Computed values

With PBE+D3(BJ), we obtain for CuC₅N₃H₄S in P2₁, #4 (at 6 GPa) a mean atomic volume of 9 Å^3/atom. In the lab, CuC5N3H4S (P21) at ambient pressure shows a volume of 12.08 Å³/atom (293 K, diffraction).
With PBEsol, we obtain for Co₂Li₁₁ in I4̄3m, #217 (remark: not the ground state) a mean atomic volume of 16 Å^3/atom.
With LDA, we obtain for Ca₂AuAg in Fm3̄m, #225 a mean atomic volume of 22 Å^3/atom.
With rev-vdW-DF2, we obtain for GeBi₂Sb₂Te₇ in P3̄m1, #164 (ε_biax = +0.5% in the (0001) plane) a mean atomic volume of 33 Å^3/atom.
Calculations on HfWO₄ in Cmmm, #65 (ε_biax = -1% in the (001) plane) with r2SCAN yield a mean atomic volume of 12 Å^3/atom.
With PBE, we obtain for TaNb2Ni9 in P63mc a mean atomic volume of 12 Å^3/atom.
Calculations on CaZrC₄ in P1̄, #2 (ε_biax = +3.6% in the (001) plane) with r2SCAN yield a mean atomic volume of 14 Å^3/atom.
Calculations on L10 FePt with PBEsol yield a mean atomic volume of 13 Å^3/atom. In the lab, FePt (P4/mmm) shows a volume of 13.80 Å³/atom (diffraction).
Calculations on alpha-Si₃N₄ (ε_biax = -1% in the (0001) plane) with PBE yield a mean atomic volume of 11 Å^3/atom. In the lab, unstrained Si3N4 (P31c) shows a volume of 10.49 Å³/atom (diffraction).
Calculations on Ta₃Zr₂NbN₃ in Cm, #8 (ε_biax = +0.5% in the (001) plane) with PBEsol yield a mean atomic volume of 14 Å^3/atom.
With PBE, we obtain for ordered Ni₂In₁.₅Al₁.₅ in P2/m, #10 (-2.4% [100] uniaxial strain) a mean atomic volume of 16 Å^3/atom.
With revTPSS, we obtain for ordered Sn₀.₂₅Si₀.₂₅Ge₀.₅ in R3m, #160 a mean atomic volume of 25 Å^3/atom.
Calculations on ZrLiPb2 in P4/nmm with PET-MAD-S 1.6 (machine-learned potential) yield a mean atomic volume of 23 Å^3/atom.
With PBE, we obtain for cristobalite-type BPO₄ in I4̄, #82 (-1.5% [110] uniaxial strain) a mean atomic volume of 11 Å^3/atom. Experiment gives unstrained BPO4 (I-4) a volume of 10.38 Å³/atom (diffraction).
Calculations on YTaO₄ in P4̄m2, #115 (at 8 GPa) with MACE-MPA-0 (machine-learned potential) yield a mean atomic volume of 11 Å^3/atom. Measurements on YTaO4 (P2/c) at ambient pressure find a volume of 12.21 Å³/atom (diffraction).
Calculations on BaIrAgIn₂ in I4mm, #107 (-0.5% [110] uniaxial strain) with r2SCAN yield a mean atomic volume of 25 Å^3/atom.
Calculations on In₄ScAlN₆ in P3m1, #156 (at 5 GPa) with PBEsol yield a mean atomic volume of 14 Å^3/atom.
With r2SCAN, we obtain for Zn₃S₂Se in P3m1, #156 (P3m1 ordering, 33% unlike pairs) a mean atomic volume of 21 Å^3/atom.
With MS2, we obtain for beta-Ge3N4 in P63/m (+2.4% biaxial strain in the (0001) plane) a mean atomic volume of 13 Å^3/atom.
Calculations on WMo₃S₃Se₅ in P3m1, #156 with PET-MAD-S 1.6+D3(BJ) (machine-learned potential) yield a mean atomic volume of 20 Å^3/atom.
Calculations on TiMo₃N₄ in P2/m, #10 with PBEsol yield a mean atomic volume of 10 Å^3/atom.
With WC, we obtain for ReRhPdSn in F4̄3m, #216 (at 15 GPa) a mean atomic volume of 15 Å^3/atom.
With LDA, we obtain for SnCdSe₂ in P4mm, #99 a mean atomic volume of 25 Å^3/atom.
With rigid-ion Morse (force field), we obtain for Mg₂SnGeO₆ in Cm, #8 (ε_biax = +0.8% in the (100) plane) a mean atomic volume of 12 Å^3/atom.
With PBE, we obtain for NaLaZr₂O₆ in Amm2, #38 (remark: doubtful: the cell isn't fully relaxed) a mean atomic volume of 14 Å^3/atom.
With PBEsol, we obtain for rhombohedral Bi a mean atomic volume of 34 Å^3/atom. When it is measured, the volume is 35.38 Å³/atom (diffraction).
Calculations on WO₂ in R3m, #160 with rev-vdW-DF2 yield a mean atomic volume of 12 Å^3/atom. Experimentally, WO2 (P21/c) has a volume of 11.09 Å³/atom (diffraction).
With PBEsol, we obtain for ordered Cs₀.₅K₀.₅F in P4/mmm, #123 a mean atomic volume of 23 Å^3/atom.
Calculations on Ti₃CN₂ in P3̄m1, #164 with PBEsol yield a mean atomic volume of 9 Å^3/atom.
With SevenNet-l3i5 (machine-learned potential), we obtain for PdNiGe₂ in Pmn2₁, #31 a mean atomic volume of 15 Å^3/atom.
Calculations on rock-salt InAs with WC yield a mean atomic volume of 23 Å^3/atom. Experiment gives InAs (F-43m) a volume of 27.79 Å³/atom (diffraction).
Calculations on InGaPSb in Pmm2 with PBEsol+D3(BJ) yield a mean atomic volume of 26 Å^3/atom.